Task: estimate the LAK result for the (010) surface plane of BaPCl (Cc) (4.7 Å slab).
Answer: conduction band minimum below the vacuum level 2.18 eV

Task: estimate the HSE06@PBE result for the (11-20) surface plane of Ca2NH (P-3m1) (10.4 Å slab).
Answer: conduction band minimum below the vacuum level 1.50 eV

Task: estimate the GGA-PBEsol result for the (110) surface plane of hafnon (HfSiO4) (7.0 Å slab).
Answer: conduction band minimum below the vacuum level 3.59 eV

Task: estimate the LDA result for the (10-10) surface plane of Mg6S3Te2Se (P31m) (12.8 Å slab).
Answer: conduction band minimum below the vacuum level 3.93 eV

Q: What does GGA-PBE give for the (11-20) surface of LaAuO2 (R-3m) (7.8 Å film)?
A: The conduction band minimum below the vacuum level is 1.88 eV.

Task: estimate the PBEsol+D3 result for the (001) surface plane of CsGaS2-mC16 (C2/c) (13.8 Å slab).
Answer: conduction band minimum below the vacuum level 2.24 eV

Task: estimate the r²SCAN result for the (100) surface of GaAl4As5 (I-4) (4.5 Å film).
Answer: conduction band minimum below the vacuum level 4.60 eV

Task: estimate the PBE0@PBE result for the (010) surface plane of ordered Sn0.5Ge0.5N (Ima2) (3.9 Å slab).
Answer: conduction band minimum below the vacuum level 3.23 eV

Q: What does r2SCAN+rVV10 give for a freestanding sheet of Sb2SeTe2 (R3m) (1 ML) (remark: doubtful)?
A: The conduction band minimum below the vacuum level is 4.07 eV.

Task: estimate the LAK result for the (11-20) surface plane of ordered GaP0.2As0.4Sb0.4 (R3m) (4.1 Å slab).
Answer: conduction band minimum below the vacuum level 3.61 eV

Q: What does GGA-PBEsol give for the (11-20) surface plane of LiZnSb (P63mc) (4.3 Å slab)?
A: The conduction band minimum below the vacuum level is 3.34 eV.

Q: What does LDA give for the (001) surface plane of cristobalite-type GeO2 (P41212) (5.5 Å slab)?
A: The conduction band minimum below the vacuum level is 5.76 eV.

Q: What does LDA give for the (001) surface plane of SnS2 (Fd-3m) (5.3 Å slab)?
A: The conduction band minimum below the vacuum level is 5.03 eV.
Measurements on SnS2 (2H polytype, hexagonal layered, P-3m1) find an electron affinity of 4.16 eV (single crystal, (001) face, 300 K, IPES and XPS secondary electron cut-off).

Q: What does LDA give for a film, in (11-20) orientation, of ordered Ga0.5Al0.5N (ca. 8 Å thick, outermost gallium exchanged for scandium)?
A: The conduction band minimum below the vacuum level is 2.22 eV.

Task: estimate the r2SCANh result for the (010) surface plane of TaVO5 (P21/m) (9.3 Å slab).
Answer: conduction band minimum below the vacuum level 4.84 eV

Task: estimate the GGA-PBE result for a freestanding sheet of CdPTe3 (R-3) (2L).
Answer: conduction band minimum below the vacuum level 4.35 eV

Task: estimate the GGA-PBE result for the (010) surface plane of Si2GeN4 (P21/m) (4.4 Å slab).
Answer: conduction band minimum below the vacuum level 5.11 eV

Task: estimate the GGA-PBE result for the (0001) surface plane of CO2 (P3121) (4.6 Å slab).
Answer: conduction band minimum below the vacuum level 3.93 eV

Task: estimate the GGA-PBEsol result for a freestanding sheet of BiSbSTe2 (remark: doubtful).
Answer: conduction band minimum below the vacuum level 5.07 eV

Task: estimate the HSE06@PBE result for a freestanding sheet of ordered W0.5Mo0.5Te0.5Se1.5 (remark: doubtful).
Answer: conduction band minimum below the vacuum level 3.13 eV

Q: What does HSE06@PBE give for the (010) surface plane of GaAlS3 (C2/m) (7.2 Å slab)?
A: The conduction band minimum below the vacuum level is 3.89 eV.

Q: What does PBE0@PBE give for the (10-10) surface plane of 2H-GaAs (10.5 Å slab)?
A: The conduction band minimum below the vacuum level is 3.44 eV.
When GaAs (cubic, F-43m) is measured, the electron affinity is 4.07 eV.

Q: What does HSE06@PBE give for a freestanding sheet of Janus SnSSe (P3m1) (5L) (remark: doubtful)?
A: The conduction band minimum below the vacuum level is 4.85 eV.

Q: What does r²SCAN give for the (010) surface plane of ordered Sn0.4Ge0.6Se0.2Te0.8 (Cm) (4.2 Å slab) (remark: doubtful: the k-mesh, or the interpolation on it, may be too coarse)?
A: The conduction band minimum below the vacuum level is 3.87 eV.